First-principles data

formula; space group; theory; calculated E_gap [eV]; experiment
Ag3Mn(IO3)6; P-1; r2SCAN; 1.15; -
Ag2HgSiSe3S; Cm; GW (G0W0@r2SCAN); 1.31; -
CuNbO3; R-3c; HSE06; 1.39; CuNbO3 (phase not stated): band gap = 2.0 eV (approximate)
C20H40CuN6O8; P-1; r2SCAN+rVV10; 1.81; -
CePu3Br8; C2/m; HSE06; 0.00; -
ZnCN2; I-42d; GW (G0W0@r2SCAN); 5.63; band gap = 4.32 eV (indirect gap)
K2VS3; P-1; HSE06; 2.05; -
Cs2ZnFe3F12; C2/m; HSE06; 1.24; -
YBiO3; R-3; HSE06; 3.86; YBiO3 (defective fluorite-type cubic, Fm-3m): smallest direct gap = 3.6 eV (film, spectroscopic ellipsometry and optical transmission)
In3TaO7; P-1; GW (G0W0@r2SCAN); 3.24; -
PdPtAu; P3m1; r2SCAN; 0.00; -
Cu2RuO5; C2/m; r2SCAN+U; 0.55; -